Simulation summary

| Formula | Symmetry | System | Method | Result | experiment |
|---|---|---|---|---|---|
| Sr-åkermanite (strontium magnesium disilicate) | P-421m, #113 | substitutional Au on the Mg site, 1 out of 4 | HISS | calculated largest Eg near the Fermi energy 2.802 eV; calculated occupied-unoccupied gap 2.740 eV; net spin magnetic moment per cell 1 μB; largest local spin magnetic moment μ_spin 0.459 μB | undoped Sr2MgSi2O7 (P-421m): optical gap = 7.29 eV (powder, 10 K, host exciton peak in synchrotron VUV excitation spectrum) |
| monoclinic RhInNa2O4 | P2/m, #10 | - | r2SCAN+rVV10 | calculated largest Eg near the Fermi energy 1.555 eV; calculated occupied-unoccupied gap 1.555 eV | - |
| trigonal MnSrCs2Br6 | P-3m1, #164 | neutral native Mn interstitial, 30-atom supercell | HSE06 | calculated largest Eg near the Fermi energy 2.107 eV; calculated occupied-unoccupied gap 0.928 eV; net spin magnetic moment per cell 18 μB; largest local spin magnetic moment μ_spin 4.656 μB | - |
| alpha-nickel molybdate | C2/m, #12 | substitutional Au on the Mo site (site 2 of 2), 1 out of 4 | HSE06 | calculated largest Eg near the Fermi energy 0.819 eV; calculated occupied-unoccupied gap 0.819 eV; net spin magnetic moment per cell 7 μB; largest local spin magnetic moment μ_spin 1.729 μB | undoped NiMoO4 (monoclinic alpha-NiMoO4, C2/m): band gap = 2.35 eV (powder, UV-Vis absorption) |
| Ba2BiTaO6 | R-3 | - | r2SCANh | calculated largest Eg near the Fermi energy 3.572 eV; calculated occupied-unoccupied gap 3.572 eV | Ba2BiTaO6 (R-3): band gap = 3.2 eV (film, 40 nm, optical absorption) |
| orthorhombic Mg2OS | Pmmn, #59 | substitutional As on the S site, 1 out of 8 | HSE06 | calculated largest Eg near the Fermi energy 2.341 eV; calculated occupied-unoccupied gap 1.203 eV; net spin magnetic moment per cell 1 μB; largest local spin magnetic moment μ_spin 0.405 μB | - |
| β-InSe | P63/mmc | Lu substituting for In, 1 in 16 | HSE06+D3(BJ) | calculated largest Eg near the Fermi energy 1.062 eV; calculated occupied-unoccupied gap 1.062 eV | undoped InSe (P63/mmc): band gap = 1.27 eV (300 K, optical absorption) |
| monoclinic Hg4Ag5P8Cl5 | C2/m, #12 | neutral interstitial Cu, 44-atom supercell | HSE06 | calculated largest Eg near the Fermi energy 1.494 eV; calculated occupied-unoccupied gap 0.000 eV | - |
| orthorhombic Al3Ga2In3As8 | P222, #16 | - | HISS | calculated largest Eg near the Fermi energy 1.720 eV; calculated occupied-unoccupied gap 1.720 eV | - |
| hexagonal YFrO2 | P63/mmc, #194 | neutral Fr vacancy, 32-atom supercell | r2SCAN+D3(BJ)-ATM | calculated largest Eg near the Fermi energy 3.310 eV; calculated occupied-unoccupied gap 0.000 eV | - |
| Mg2ZnO3 | Cmmm | - | r2SCAN+rVV10 | calculated largest Eg near the Fermi energy 2.934 eV; calculated occupied-unoccupied gap 2.934 eV | - |
| Pb2SeTe | C2/m | - | M06-SX | calculated largest Eg near the Fermi energy 1.228 eV; calculated occupied-unoccupied gap 1.228 eV | PbSe0.5Te0.5 (alloy, Fm-3m): band gap = 0.3 eV (300 K, optical gap) |